Calculated properties

calcium selenate (I-4, tetragonal) | r2SCAN meta-GGA (remark: without LO-TO splitting) | maximum zone-center phonon frequency (no LO-TO splitting) 901 cm^-1
ScAlN2 (R3m), -3% biaxial strain in the (11-20) plane | GGA-PBEsol | energy relative to the unstrained structure 21.99 meV per atom | mean biaxial stress (tension positive) -9.169 GPa
InGa4P3As2 (Imm2) | HSE06 hybrid DFT | calculated bandgap 1.73 eV
SrMgZnGa2 (I-4m2), at 3 GPa | optB88-vdW | atomic volume 21.0 Å³/atom
Pb2CdSSe2 (I4mm, tetragonal) | MACE-MPA-0 (machine-learned potential) | E_f -0.52 eV atom⁻¹
Ti5NbRh2 (P-4m2, tetragonal) | HSE12+SOC | electronic DOS in a window of about ±0.2 eV centered on the Fermi energy 0.704 states/eV per atom
D019 WCo3, uniaxially strained by -1% along [0001] | WC | net spin moment 0.21 μ_B/atom
Pb2WO5 (C2/c) | GGA-PBEsol | atomic volume 14.7 Å³/atom
Be4Te3O (P-43m, cubic) | rMS-RPBEl | atomic volume 18.0 Å³/atom
ScNi2Si2 (I4/mmm, tetragonal) | WC | electronic DOS in a window of about ±0.2 eV centered on the Fermi energy 0.694 states/eV per atom
LaZnGe3 (I-4m2, tetragonal) | GGA-PBEsol | E_f -0.34 eV atom⁻¹
NaLi3B2F10 (C2/m, monoclinic), under biaxial strain of -0.5% in the (001) plane | HSE06 hybrid DFT (remark: doubtful: two programs disagree under PBEsol) | length of lattice vector c 5.604 Å
Li2Ni4As3P (Amm2, orthorhombic) | r2SCAN meta-GGA | K0 96 GPa
Y2SbO2 (I4/mmm, tetragonal) | HSE06 hybrid DFT | atomic volume 19.5 Å³/atom
1T-palladium diselenide, +2.25% shear, axes [0001] and [1-100] | GGA-PBEsol (remark: without LO-TO splitting) | maximum zone-center phonon frequency (no LO-TO splitting) 226 cm^-1 [experimental value: unstrained PdSe2 (orthorhombic puckered pentagonal layered, Pbca): highest zone-centre phonon 271.5 cm⁻¹ (300 K, Raman)]
Mo3N (R-3c, rhombohedral) | HISS | electronic DOS in a window of about ±0.2 eV centered on the Fermi energy 0.493 states/eV per atom
SnPb3O6 (R3, rhombohedral) | GGA-PBEsol | E_f -1.00 eV atom⁻¹
Al2PSb (Pmc21), +2.4% uniaxial strain along [001] | r2SCAN+D3(BJ)-ATM | lowest zone-center optical phonon frequency (negative if imaginary) 59.41 cm^-1
Na2SnMg2Te4 (C2/m) | GGA-PBEsol | Debye temperature derived from elastic moduli 132.9 K
rhombohedral BaTiO3 (R3m) | r2SCAN meta-GGA | one-third of the trace of the high-frequency dielectric tensor 5.254 | direction-averaged n(0) 2.292 | refractive index difference ne − no -0.109 [experimental value: BaTiO3 (P4mm): electronic permittivity 5.76 (approximate, square of visible refractive index 2.4); BaTiO3 (phase not stated): refractive index 2.4 (single crystal, at 589 nm, described as isotropic); BaTiO3 (tetragonal, P4mm): size of the birefringence 0.072 (single crystal, at 546.1 nm)]
CsRbCdZrO4 (I-4) | r2SCAN+D3(BJ) | one-third of the trace of the high-frequency dielectric tensor 3.195 | direction-averaged n(0) 1.787 | refractive index difference ne − no -0.045
MgGa2SiN4 (I-42m, tetragonal), +3% (001) biaxial strain, out-of-plane dimension fixed | GGA-PBEsol | energy relative to the unstrained structure 23.64 meV per atom | mean biaxial stress (tension positive) 10.98 GPa
MgCdHgTe3 (Cm, monoclinic) | GGA-PBEsol (remark: without LO-TO splitting) | maximum zone-center phonon frequency (no LO-TO splitting) 247 cm^-1
silver thiophosphate (I-42m, tetragonal) | r2SCAN meta-GGA | density 4.617 g/cm3 | mean nearest-neighbor separation 2.248 Å | a 5.667 Å | length of lattice vector c 10.81 Å | Ag-site bond length averaged over the 4 nearest neighbours 2.557 Å